Calculated properties

chalcopyrite CdGeP2 (I-42d), on the r2SCAN structure by evGW0 => calculated smallest direct band-gap energy Eg,dir 1.73 eV [measured: band gap = 1.8 eV]
rhombohedral bismuth triselenide by r2SCAN0 => calculated smallest direct band-gap energy Eg,dir 1.79 eV [measured: band gap = 0.27 eV (tetradymite, 298 K)]
BeAl2O4 (Pnma), on the r2SCAN structure by DD-RSH-CAM => calculated smallest direct band-gap energy Eg,dir 10.41 eV [measured: band gap = 9.0 eV (approximate value)]
O6 Rb1 Te2 Y1 (No. 62), geometry optimized with r2SCAN by G0W0@PBE => calculated smallest direct band-gap energy Eg,dir 5.13 eV
B3 Ca5 F1 O9 (No. 8), geometry optimized with r2SCAN by mBJ => calculated smallest direct band-gap energy Eg,dir 6.88 eV
vacancy-ordered double perovskite Cs2TeBr6 (Fm-3m) by vdW-DF-cx => calculated smallest direct band-gap energy Eg,dir 2.18 eV
B1 Bi3 O9 Te1 (No. 173), geometry optimized with r2SCAN by r2SCAN0 => calculated smallest direct band-gap energy Eg,dir 5.15 eV
hexagonal perovskite Ba5Nb4O15 by vdW-DF3-opt2 => calculated smallest direct band-gap energy Eg,dir 2.77 eV [measured: smallest direct gap = 3.9 eV (powder, diffuse reflectance)]
Ga2 Ge1 Na2 S6 (No. 43), geometry optimized with r2SCAN by r2SCAN0 => calculated smallest direct band-gap energy Eg,dir 4.85 eV [measured: band gap = 3.1 eV (orthorhombic)]
zinc-blende ZnSe, geometry optimized with r2SCAN by LC-ωPBE => calculated smallest direct band-gap energy Eg,dir 6.95 eV [measured: band gap = 2.67 eV (300 K, direct)]
cubic strontium titanium oxide by r2SCAN0 => calculated smallest direct band-gap energy Eg,dir 4.80 eV [measured: smallest direct gap = 3.74 eV (photoelectrolysis quantum efficiency)]
magnesiochromite (magnesium chromite) by revPBE => calculated smallest direct band-gap energy Eg,dir 1.81 eV [measured: MgCr2O4 (Fd-3m): band gap = 2.98 eV (nanostructure)]
strontium niobium oxide Sr5Nb4O15 (No. 165) by HSEsol => calculated smallest direct band-gap energy Eg,dir 4.51 eV [measured: optical gap = 4.04 eV (at an unstated temperature, from the onset of diffuse reflectance, on a powder)]
Bi2 Cl8 Hg3 S2 (No. 12), cell and ions relaxed in r2SCAN+rVV10 by HSE => calculated smallest direct band-gap energy Eg,dir 4.12 eV [measured: band gap = 3.26 eV (optical measurement)]
Cl1 Na3 O4 W1 (No. 129) by PBE0 => calculated smallest direct band-gap energy Eg,dir 7.03 eV
olivine-type cadmium orthogermanate (No. 62), geometry optimized with r2SCAN by G0W0@PBE => calculated smallest direct band-gap energy Eg,dir 2.92 eV
HgIn2S4 (Fd-3m), on the r2SCAN structure by G0W0@r2SCAN => calculated smallest direct band-gap energy Eg,dir 1.81 eV [measured: smallest direct gap = 1.75 eV (optical reflection)]
TlBiS2 (R-3m) by MS2 => calculated smallest direct band-gap energy Eg,dir 0.56 eV [measured: band gap = 0.4 eV]
barium tantalum selenide Ba3Ta2Se9 (No. 14), cell and ions relaxed in r2SCAN+rVV10 by HSE06 with spin-orbit coupling => calculated smallest direct band-gap energy Eg,dir 1.89 eV [measured: band gap = 1.6 eV (monoclinic Ba3TM2Se9 type, powder, 298 K, UV-vis diffuse reflectance)]
rubidium tetrachlorocuprate (Rb2CuCl4) (No. 64) by vdW-DF3-opt2 => calculated smallest direct band-gap energy Eg,dir 0.32 eV
α-germanium monoselenide (No. 62), cell and ions relaxed in r2SCAN+rVV10 by CAM-B3LYP => calculated smallest direct band-gap energy Eg,dir 3.84 eV [measured: smallest direct gap = 1.15 eV (single crystal, room-temperature absorption)]
K1 O6 Te2 Y1 (No. 62), geometry optimized with r2SCAN by LAK => calculated smallest direct band-gap energy Eg,dir 3.53 eV
B1 cadmium(II) oxide by HSE => calculated smallest direct band-gap energy Eg,dir 2.27 eV [measured: smallest direct gap = 2.28 eV (100 K, thermoreflectance)]
orthorhombic silver niobium oxide (No. 57) by rVV10 => calculated smallest direct band-gap energy Eg,dir 1.72 eV [measured: band gap = 2.8 eV (polycrystal, UV-vis absorption)]